formula; space group; method; result; measured
cubic PtCu3Al8; Pm-3m; r2SCAN, from the optical spectrum; Drude plasma frequency 7.24 eV; -
triclinic PbPd(CO3)2; P-1; r2SCAN; computed band gap Eg 1.83 eV; -
cubic cesium calcium chloride; -; r2SCAN, of the electrons alone; "birefringence δ 0.000; refractive index 1.632"; refractive index = 1.603 (at 589 nm)
orthorhombic SrNiO2; Cmcm; r2SCAN; "density 5.36 g/cm3; energy of cohesion 5.08 eV atom⁻¹"; -
orthorhombic BaSn2Bi; Cmcm; r2SCAN; "density 7.15 g/cm3; energy of cohesion 3.18 eV atom⁻¹; electronic DOS g(EF) 0.468 per eV per atom"; -
K2AuSb; R3m; r2SCAN with spin-orbit coupling; "r2SCAN+SOC band gap 0.06 eV; topologically nontrivial band gap (r2SCAN) 0.06 eV"; -
orthorhombic ScPtZn; Pnma; r2SCAN; computed band gap Eg 0.00 eV; -
anyuiite (AuPb2); -; r2SCAN; formation energy -0.08 eV atom⁻¹; formation enthalpy = -9.601 kJ/mol, or -0.03317 eV/atom (298 K, drop solution calorimetry in liquid lead)